First-principles data

According to PBEsol, Al4GaN5 [I-4, no. 82] has a B_0 of 199 GPa. At the vdW-DF3-opt2 level, InSSbTe2 [Cm, no. 8] (remark: doubtful: it includes the strain energy of another functional's geometry) shows a heat of formation of 0.0 eV atom⁻¹. According to MACE-MPA-0+D3(BJ) (machine-learned potential), SrPb3Ti4O12 [Amm2] has a polycrystalline shear modulus in the Voigt-Reuss-Hill approximation of 61.46 GPa, a polycrystalline Young's modulus (Hill) of 154.8 GPa, a Hill-averaged Poisson ratio of 0.259, a polycrystalline longitudinal elastic wave velocity v_l of 5.114 km/s, a polycrystalline transverse sound velocity of 2.917 km/s and an elastic-constant Debye temperature T_D of 415.2 K. According to r²SCAN, AsLuO3 [R3m, no. 160] has a polycrystalline shear modulus in the Voigt-Reuss-Hill approximation of 25.62 GPa, a polycrystalline Young's modulus (Hill) of 69.68 GPa, a Hill-averaged Poisson ratio of 0.360, a polycrystalline longitudinal elastic wave velocity v_l of 4.412 km/s, a polycrystalline transverse sound velocity of 2.065 km/s and an elastic-constant Debye temperature T_D of 272.1 K. At the BEEF-vdW level, AuFO [C2/m, no. 12] shows a density of states within about 0.2 eV of the Fermi energy of 0.773 states/eV per atom. According to HSE06, AlGaIn2S4 [P1, no. 1] has a computed bandgap of 1.2 eV. At the r²SCAN level, CaCl6NaSb [P312, no. 149] shows an elastic-constant Debye temperature T_D of 203.0 K. At the r2SCAN+SOC level, Ge2Nb3Sn2Ti [P3m1, no. 156] shows a density of states within about 0.2 eV of the Fermi energy of 0.471 states/eV per atom. At the rev-vdW-DF2 level, AlSeCl [Pmmn] (at 1.5 GPa) shows a mean atomic volume of 21 A^3/atom. At the HSE06 level, C3IrNP2Sr3 [Pm, no. 6] shows a computed bandgap of 0.6 eV. According to HSE06, Pb4SSe2Te [P2/m, no. 10] has a lattice parameter along the a axis of 7.612 angstrom, a unit cell dimension b of 4.395 angstrom, a lattice parameter c of 7.611 angstrom, a density of 7.931 g/cc and a ⟨d_NN⟩ of 3.075 angstrom. At the SCAN level, Cr2V [P2_1/m, no. 11] (remark: doubtful: it includes the strain energy of another functional's geometry) shows a heat of formation of 0.1 eV atom⁻¹. According to OFR2, Au2MnPt9 [P4/mmm, no. 123] (+0.75% (100) biaxial strain) has a net magnetization of 0.4 Bohr magnetons per atom. According to PET-OMat-S (machine-learned potential), Al2Ru [I4/mmm, no. 139] (+1.5% (100) biaxial strain) has an elastic strain energy of 5.431 meV/atom and an average in-plane stress (tensile positive) of 4.059 GPa. At the r²SCAN level, Sn4GeTe5 [I4] (+3% biaxial strain in the (001) plane) shows a lattice parameter along the a axis of 10.26 angstrom, a lattice parameter c of 6.373 angstrom, a density of 5.869 g/cc, a ⟨d_NN⟩ of 2.946 angstrom, a distance from tellurium to the closest atom in its first coordination shell of 2.756 angstrom and a d_max from Te to its first coordination shell of 3.617 angstrom. At the PBEsol level, Ge2HfSi2Ti3 [Pm, no. 6] (+1.5% strain applied along the [001] axis) shows a mean atomic volume of 16 A^3/atom. According to TASK, CaNbO6V [Cm, no. 8] (remark: doubtful) has an effective mass of electrons of 2.61 m_e. According to MACE-MPA-0 (machine-learned potential), CoPtNi5 [R3m] has a mean atomic volume of 12 A^3/atom. At the SevenNet-l3i5 (machine-learned potential) level, Mg2NCl [P-6m2] (remark: doubtful: it includes the strain energy of another functional's geometry) shows a heat of formation of -0.5 eV atom⁻¹. At the GAM level, Ga2HfIr2Mg2Zr [P-4m2, no. 115] shows a heat of formation of -0.4 eV atom⁻¹. At the LDA level, VMoN2 [P-6m2] shows a density of states within about 0.2 eV of the Fermi energy of 0.471 states/eV per atom and an average Fermi velocity of 4.237 10⁵ m/s. At the PBEsol level, AuCu3Sn4 [P-3m1, no. 164] (+1% strain applied along the [11-20] axis) shows a density of states within about 0.2 eV of the Fermi energy of 0.326 states/eV per atom, an elastic strain energy of 0.235 meV/atom and a uniaxial normal stress (compression negative) of 0.554 GPa. According to PBEsol+SOC, CeIrGe3 [I4mm] has a density of states within about 0.2 eV of the Fermi energy of 1.694 states/eV per atom, a largest local spin magnetic moment μ_spin of 0.386 μ_B and a maximum magnitude of the site-projected orbital moment of 0.465 μ_B. When CeIrGe3 (I4mm) is measured, the ordered moment is 0.62 μB (for Ce, 1.5 K, powder neutron diffraction). At the PBEsol level, ClHOSr [P6_3mc, no. 186] shows an E − E(C2/m) of -6.71 meV/atom.